At the PBE level, Zn2Hg2S2TeSe [Pm] (-1% biaxial strain in the (001) plane) shows an elastic strain energy of 1.451 meV/atom and a half-trace of the in-plane stress tensor (compression negative) of -0.826 GPa.
At the PBE level, In₂GaAlP₄ [P3m1] shows a ρ of 3.956 g/cm3, a mean distance to the closest neighbouring atom of 2.451 Å, a cell length a of 4.043 Å, a lattice parameter c of 13.35 Å and an average P-site bond length (4 nearest neighbors) of 2.487 Å.
Measurements on unstrained SbSI (Pnma) find a volume of 29.73 Å³/atom (diffraction). At the PBE+D3(BJ) level, SbSI [P21/m] (-0.5% uniaxial strain along [100]) shows a V/N of 32 Å³/atom.
According to PET-MAD-S 1.6 (machine-learned potential), PdAuSn₈ [C222] has a V/N of 25 Å³/atom.